DFT results

PBEsol run on ordered Hg₀.₅Zn₀.₅S (112̄0) surface (space group P3m1), 3.9 Å thick finished: ionization potential = 6.08 eV
PBE run on ordered Sc₀.₇₅In₀.₂₅N (010) surface (space group C2/m), 8.0 Å thick finished: ionization potential = 3.77 eV
HSE06 run on SnGe4SeTe4 (space group R3m), (11-20) surface, 8.4 Å film finished: ionization potential = 4.86 eV
r2SCAN+rVV10 run on Sc₂AlN₃, (101̄0)-oriented film, film thickness ~8 Å, {211}-oriented with respect to the parent cubic axes finished: ionization potential = 4.05 eV
HSE06 run on R8 elemental silicon (101̄1) surface, slab thickness 19.8 Å, H-passivated finished: ionization potential = 4.42 eV
AM05 run on SrMgSeTe (112̄0) surface (space group R3m), 6.5 Å thick finished: ionization potential = 4.05 eV
HSE06@PBE run on Ga2SeS (space group C2/m), sheet, 2 layers finished: ionization potential = 6.14 eV
PBE run on BaPI (space group Cc), (010) surface, 12.7 Å film (remark: doubtful: the cells may differ in a second way, such as a distortion that only some of them made, so their differences needn't come from the stated change) finished: ionization potential = 4.02 eV
PBE run on Ga2S3 (space group Imm2), (110) surface, 13.7 Å film finished: ionization potential = 6.40 eV
HSE06@PBE run on PbSiAsSb (space group R3m), sheet, 1 layer (remark: doubtful) finished: ionization potential = 5.04 eV
PBE run on Cd3SSeTe (space group P3m1), (11-20) surface, 6.6 Å film finished: ionization potential = 5.59 eV
RPBE run on SnSi2 (space group I41/amd), (100) surface, 8.2 Å film, hydrogen-capped finished: ionization potential = 4.27 eV
PBEsol+D3(BJ) run on InTe (space group R3m), sheet, 3 layers (remark: doubtful) finished: ionization potential = 4.84 eV
HSE06@PBE run on rutile stannic oxide (100) surface (space group P4₂/mnm), 7.2 Å thick finished: ionization potential = 9.19 eV [experiment: SnO2 (rutile, P42/mnm): ionisation energy = 8.5 eV]
PBEsol run on AuAlS₃ (010) surface (space group Cc), 16.9 Å thick finished: ionization potential = 6.02 eV
r2SCAN+rVV10 run on orthorhombic germanium monoselenide, two-dimensional crystal, 3L finished: ionization potential = 4.93 eV [experiment: GeSe (orthorhombic (GeS-type, Pnma)): ionisation energy = 5.47 eV (photoemission)]
PBE run on ZB gallium(III) arsenide (110) surface, 4.0 Å thick finished: ionization potential = 5.08 eV [experiment: ionisation energy = 5.49 eV ((110) face, photothreshold)]
PBEsol run on ordered Mo₀.₂₅W₀.₇₅S₂, two-dimensional crystal finished: ionization potential = 5.77 eV
HSE06 run on TiGe₂O₆ (001) surface (space group C2), 11.7 Å thick finished: ionization potential = 9.52 eV
PBE0@PBE run on HfMoN₂O₂ (001) surface (space group C2/m), 13.0 Å thick finished: ionization potential = 8.15 eV
r2SCAN+D3(BJ) run on GaAlO₃, (100)-oriented film, ~12 Å thick, indexed on the ordered crystal's axes, outermost Al replaced by In finished: ionization potential = 6.86 eV
PBEsol run on dicesium trisulfide (100) surface (space group Cmc2₁), 11.4 Å thick finished: ionization potential = 4.29 eV
vdW-DF-cx run on C (space group Fd-3m), (110) surface, 13.8 Å film, hydrogen-capped finished: ionization potential = 3.12 eV
PBEsol run on In₂NAs (100) surface (space group Pmn2₁), 7.8 Å thick finished: ionization potential = 5.07 eV